DFT results

SiO2 (silicon(IV) oxide) in P6322, uniaxially strained by -3% along [1-100] by r²SCAN (remark: doubtful: the cell's symmetry or starting geometry may have kept it from a lower structure) → atomic volume 15 A^3/atom [measured: unstrained SiO2 (P3221): volume 12.58 Å³/atom (298 K, diffraction)]
SrPdCuAsSb in P4/nmm by GGA-PBEsol → G_Hill 28.17 GPa, Young's modulus E in the Hill approximation 76.09 GPa, second-order elastic constant C11 122.6 GPa, second-order elastic constant C12 64.03 GPa, second-order elastic constant C13 64.82 GPa, second-order elastic constant C33 132.3 GPa
K2BaSnI6 in R3 by r²SCAN → calculated VBM–CBM gap 3.2 eV
Si2C3 in C2/m, +2% axial strain along [100] at fixed cross-section by r²SCAN → hole effective mass (harmonic mean over directions) 0.417 m_e, strain energy 4.860 meV atom⁻¹, uniaxial stress (tension positive) 7.604 GPa
scheelite-type barium molybdate(VI) in I41/a, uniaxially strained by +1.5% along [100] by GGA-PBEsol → calculated minimum direct band gap 3.991 eV [measured: unstrained BaMoO4 (scheelite, I41/a): optical gap 4.3 eV (powder, solid-state synthesis at 900 C, crystallite size 154 nm, UV-Vis absorption)]
Pt2MoS6 in C2/m by r2SCAN+rVV10 → total magnetic moment per atom 0.2 μ_B/atom
Ag2GeSiTe4 in Ama2 by r²SCAN → energy relative to the Fmm2 ordering 35.53 meV atom⁻¹
InAl3Sb3As in P3m1, under biaxial strain of +1% in the (11-20) plane by r²SCAN → cell parameter a 4.360 Å, cell length c 14.47 Å, theoretical density 4.470 g/cc, mean nearest-neighbour distance 2.631 Å, minimum first-shell distance around Sb 2.668 Å, longest center-to-vertex distance in the Sb coordination polyhedron 2.842 Å
Cs3RbO2 in P-4m2 by HSE06 → calculated VBM–CBM gap 2.7 eV
Sn2Pt3S5Se5 in P3m1, at 8 GPa by r2SCAN+D3(BJ) → volumetric change -14.08 %
Ti3Ru5 in Cmmm by GGA-PBEsol → theoretical density 9.640 g/cc, mean nearest-neighbour distance 2.576 Å, cell parameter a 6.294 Å, unit cell dimension b 8.524 Å, cell length c 4.167 Å, first-shell ⟨d⟩ at the Ru site 2.750 Å
Mn4Co3Ni in Amm2 by r²SCAN → νH 0.401, aggregate compressional wave velocity VP 6.414 km s⁻¹, polycrystalline shear wave velocity 2.612 km s⁻¹, elastic Debye temperature θD 405.9 K
C7H11NO5 in P-1, +2% uniaxial strain along [010] by r²SCAN (remark: doubtful) → hole effective mass (harmonic mean over directions) 7.529 m_e
COTe in R3m, +2% axial strain along [11-20] at fixed cross-section by rVV10 (remark: doubtful: the differences between the cells may be largely numerical noise or rounding; without LO-TO splitting) → highest phonon wavenumber at q = 0 (without LO–TO splitting) 1876 cm⁻¹
W5AlN6 in P3m1 by GGA-PBEsol → second-order elastic constant C33 649.7 GPa, second-order elastic constant C44 60.67 GPa, νH 0.376, aggregate compressional wave velocity VP 5.673 km s⁻¹, polycrystalline shear wave velocity 2.533 km s⁻¹, elastic Debye temperature θD 378.3 K
Ni4Re in I4/m by PET-OMat-S (machine-learned potential) → G_Hill 106.9 GPa, Young's modulus E in the Hill approximation 278.6 GPa, second-order elastic constant C11 344.7 GPa, second-order elastic constant C12 169.1 GPa, second-order elastic constant C13 194.7 GPa, second-order elastic constant C33 316.4 GPa
MgZn2SSe2 in Cmc21 by PET-OMat-S (machine-learned potential) → G_Hill 23.88 GPa, Young's modulus E in the Hill approximation 62.67 GPa, νH 0.312, aggregate compressional wave velocity VP 4.638 km s⁻¹, polycrystalline shear wave velocity 2.423 km s⁻¹, elastic Debye temperature θD 281.8 K
Ti6TaAl5 in P2/m by WC → density of states within about 0.4 eV of the Fermi energy 0.843 states/eV per atom
TaMoNiAl in F-43m by SevenNet-0 (machine-learned potential) → atomic volume 15 A^3/atom
Ti6CoPd in I4/mmm by r2SCAN+rVV10 → E_form -0.2 eV atom⁻¹
Cu3In2Sn in Amm2 by PET-OMAD-S (machine-learned potential) (remark: without LO-TO splitting) → highest phonon wavenumber at q = 0 (without LO–TO splitting) 176 cm⁻¹
GdLu5N6 in C2/m by HSEsol → calculated VBM–CBM gap 0.5 eV
C7H8S in P21, at 2 GPa by r2SCAN+rVV10 → calculated minimum direct band gap 3.531 eV
LiGeBiTe3 in P3m1 by LDA → E_form -0.4 eV atom⁻¹